Computed values

Crystal, Symmetry, Theory, Remark, Top optical phonon [cm⁻¹], measured
zinc-blende GaAs, No. 216, r2SCAN+D3, without LO-TO splitting, 270, highest zone-centre phonon 269 cm⁻¹ (far-infrared ellipsometry)
HgCl, I4/mmm, rVV10, without LO-TO splitting, 244, "highest zone-centre phonon 270 cm⁻¹ (A1g symmetric Hg-Cl stretch, Raman)"
fluorite CdF2, -, DFT (LDA), without LO-TO splitting, 319, "highest zone-centre phonon 315 cm⁻¹ (300 K, Raman scattering)"
inverse spinel NiFe2O4, No. 74, vdW-DF2, without LO-TO splitting, 568, "NiFe2O4 (alloy, Fd-3m): highest zone-centre phonon 705 cm⁻¹ (295 K, polarized Raman)"
delafossite CuFeO2, R-3m, BLYP, without LO-TO splitting, 603, "highest zone-centre phonon 692 cm⁻¹ (delafossite 3R rhombohedral, single crystal, 300 K, polarized micro-Raman)"
Li3NiCoMnO6, C2, r2SCAN+D4, without LO-TO splitting, 614, -
pyrochlore La2Hf2O7, No. 227, PBE+D3, without LO-TO splitting, 742, "highest zone-centre phonon 755 cm⁻¹ (pyrochlore, powder, highest Raman-active mode, F2g, Raman spectroscopy)"